Computed values

r2SCAN meta-GGA run on RhTa in No. 123 finished: density of states within about 0.2 eV of the Fermi level = 0.723 states/eV per atom, mean Fermi velocity = 6.412 10⁵ m/s
DFT (PBEsol) run on Al3Cu2NiSc2Zr in No. 38 finished: density of states within about 0.4 eV of the Fermi level = 0.659 states/eV per atom
r2SCAN meta-GGA run on Ni6Pt5 in No. 1, neutral Ni vacancy (V_{Ni}) (site 5 of 6), calculated in a cell of 33 atoms finished: density of states within about 0.4 eV of the Fermi level = 0.958 states/eV per atom, spin polarisation near the Fermi level = -56.89 %, net spin moment of the cell = 20.09 μB, largest spin moment on one atom = 1.033 μB
DFT (PBEsol) run on Ag3Al5 in No. 10, neutral Al vacancy (V_{Al}) (next to 5 Ag and 7 Al), 32-atom supercell, Ag-rich conditions finished: formation energy = 0.86 eV
HSE06 hybrid DFT run on Ca2O8SrV2 in No. 12 (remark: doubtful: the cell and its end members may not have kept one structure) finished: energy of mixing from Ca3V2O8 and Sr3V2O8 in the C2/m structure = 2.098 meV/atom
r2SCAN meta-GGA run on B4Mo3 in No. 71 finished: density of states within about 0.4 eV of the Fermi level = 0.397 states/eV per atom
HSE06+D3 run on Br3Rh in No. 12 finished: mean spacing of the layers = 6.220 Å
HSE06 hybrid DFT run on RuZn2Zr3 in No. 123 finished: elastic constant C33 = 168.5 GPa, elastic constant C44 = 70.52 GPa, Poisson's ratio (Hill average) = 0.293, longitudinal speed of sound in a polycrystal = 5.337 km/s, transverse speed of sound in a polycrystal = 2.888 km/s, elastic Debye temperature = 366.1 K
r2SCAN meta-GGA run on BaInP in P4/nmm, (100) surface, 11.3 Å film finished: mean distance to the nearest neighbour = 2.706 Å, distance between the film's outermost nuclei = 9.011 Å, shortest distance between two atoms = 2.412 Å
BEEF-vdW run on H2Sr2Te in No. 12 (remark: doubtful) finished: electron effective mass = 0.40 electron masses
CHGNet 0.3.0 (machine-learned potential) run on Fe6Ge6Mg in No. 191 finished: volume = 13.7 Å³ per atom; vs expt.: volume = 13.76 Å³/atom (diffraction)
WC run on CdSnSb2 in I-42d finished: bulk modulus = 43 GPa
WC run on Al2As3Ga3P2 in No. 8 finished: theoretical band gap = 1.24 eV
r2SCAN+rVV10 run on TaRu3IrCo3 in P-4m2 finished: density of states within about 0.4 eV of the Fermi level = 1.085 states/eV per atom
DFT (PBEsol) run on AlGaSc in No. 187, W atom occupying a Sc lattice site (W_{Sc}), 1 of 12 replaced (remark: doubtful) finished: substitution energy = 2.94 eV
optB88-vdW run on Sb2Ti8Zn in No. 2, neutral Ti vacancy (V_{Ti}) (site 3 of 4), 33-site supercell, all Δμ = 0 relative to the elemental phases (remark: doubtful: it includes the strain energy of another functional's geometry) finished: formation energy = 1.29 eV